DFT results

- Nb2RhB2 in P4/mnc, No. 128: DFT (r2SCAN) volume 11.9 Å³ per atom
- CuBe2GaTe4 in I-4, No. 82: DFT (r2SCAN) volume 24.8 Å³ per atom
- BeScAlTiO6 in Pna21: DFT (r2SCAN) volume 9.7 Å³ per atom
- NdTeSe in P4/nmm, No. 129: r²SCAN+rVV10 volume 27.6 Å³ per atom
- ordered spinel LiFe5O8: DFT (r2SCAN) volume 10.2 Å³ per atom [expt.: volume 10.28 Å³/atom (diffraction)]
- Mn2Co4GeSi in P4/mmm, No. 123: DFT (r2SCAN) volume 11.2 Å³ per atom
- MgSn4Se5 in I4/m, No. 87: r²SCAN+rVV10 volume 26.0 Å³ per atom
- Y6Al2C in Fm-3m, No. 225: DFT (r2SCAN) volume 25.4 Å³ per atom
- LiCuSb in F-43m: DFT (PBEsol) volume 17.7 Å³ per atom
- RbSb3Se5 in P2_1/c, No. 14: r²SCAN+rVV10 volume 30.1 Å³ per atom [expt.: volume 29.61 Å³/atom (diffraction)]
- Ba3Mg6Bi5Sb in P-3m1, No. 164: DFT (r2SCAN) volume 34.0 Å³ per atom
- Bi3RuO7 in P-1, No. 2: hybrid DFT (HSE06) volume 14.5 Å³ per atom
- CdAl2SiN4 in Cmc2_1, No. 36: r²SCAN+rVV10 volume 11.1 Å³ per atom
- Hf2Te in Pnma: DFT (r2SCAN) volume 22.1 Å³ per atom
- CsCuPTeSe2 in P2_1/c, No. 14: DFT (r2SCAN) volume 30.8 Å³ per atom
- Ti2GaC MAX phase: DFT (r2SCAN) volume 13.6 Å³ per atom
- Ta in Im-3m, No. 229: DFT (r2SCAN) volume 18.1 Å³ per atom [expt.: volume 18.06 Å³/atom (diffraction)]
- MgSn3Sb4 in Pm-3m, No. 221: DFT (r2SCAN) volume 28.3 Å³ per atom
- PtInGa in F-43m, No. 216: DFT (r2SCAN) volume 19.8 Å³ per atom
- CaC5 in C2/m, No. 12, spin polarisation off: DFT (r2SCAN) volume 10.2 Å³ per atom
- PbCd6O8 in Fm-3m: hybrid DFT (HSE06) volume 13.9 Å³ per atom
- Y2MnO5 in C2/m, No. 12: DFT (PBEsol) volume 12.6 Å³ per atom
- Sr2Zr7O16 in P-31m, No. 162: DFT (r2SCAN) volume 12.8 Å³ per atom
- La2MgO4 in Cmce, No. 64: PBE0 volume 13.7 Å³ per atom